| compound | symmetry | system | theory | remark | maximum zone-center phonon frequency (no LO-TO splitting) [cm⁻¹] | experimental value |
|---|---|---|---|---|---|---|
| GaPt2Hf | P63/mmc | - | DFT-PBEsol | without LO-TO splitting | 226 | - |
| Al2NbHf3C2 | P3m1 | - | PET-MAD-S 1.6 (machine-learned potential) | without LO-TO splitting | 617 | - |
| ZnSi | R-3m | - | DFT-PBEsol | without LO-TO splitting | 213 | - |
| YZnIn5 | P4/mmm | - | DFT-PBEsol | without LO-TO splitting | 169 | - |
| Au8TiZrSc2 | I4/mmm | - | PET-OMat-S (machine-learned potential) | without LO-TO splitting | 232 | - |
| PdFe3P | Pm-3m | - | DFT-r2SCAN | without LO-TO splitting | 576 | - |
| LiKGeF6 | P312 | - | r2SCAN+D3(BJ)-ATM | without LO-TO splitting | 614 | - |
| PdV5 | Cmmm | at 3 GPa | DFT-HSE06 | without LO-TO splitting | 312 | - |
| AgNiY2 | Amm2 | - | DFT-r2SCAN | without LO-TO splitting | 184 | - |
| SnPdLa | P-6m2 | - | DFT-HSE06 | without LO-TO splitting | 170 | - |
| CaMgSe2 | R3m | - | DFT-r2SCAN | without LO-TO splitting | 289 | - |
| paraguanajuatite (bismuth(III) selenide) | - | -1.2% uniaxial strain along [11-20] | rVV10 | without LO-TO splitting | 171 | unstrained Bi2Se3 (R-3m): highest zone-centre phonon = 174.5 cm⁻¹ (single crystal, Raman scattering) |
| Zn2MgS3 | P3m1 | - | DFT-r2SCAN | without LO-TO splitting | 405 | - |
| WTa2SiC4 | P3m1 | - | MACE-MPA-0 (machine-learned potential) | without LO-TO splitting | 590 | - |
| In3BiTe4 | I4/mmm | - | DFT-r2SCAN | without LO-TO splitting | 100 | - |
| ZnCd3MgTe5 | R3m | - | DFT-r2SCAN | without LO-TO splitting | 269 | - |
| SnCeO4 | P4/mmm | - | DFT-PBEsol | without LO-TO splitting | 599 | - |
| KSeO4 | P-1 | - | DFT-PBEsol | without LO-TO splitting | 932 | - |
| HgHf2I2Br2 | C2/m | - | DFT-PBEsol | without LO-TO splitting | 195 | - |
| Pt2Si | I4/mmm | -2% uniaxial strain along [001] | MACE-MPA-0 (machine-learned potential) | without LO-TO splitting | 310 | - |
| Ga5InP3Sb3 | P3m1 | -1% biaxial strain in the (11-20) plane | DFT-r2SCAN | without LO-TO splitting | 364 | - |
| CoV2Si2 | Immm | - | DFT-HSE06 | without LO-TO splitting | 564 | - |
| chalcopyrite beryllium silicon nitride | - | - | DFT-r2SCAN | without LO-TO splitting | 902 | - |
| Sr3BaS4 | P4/mmm | - | PET-OMAD-S (machine-learned potential) | without LO-TO splitting | 251 | - |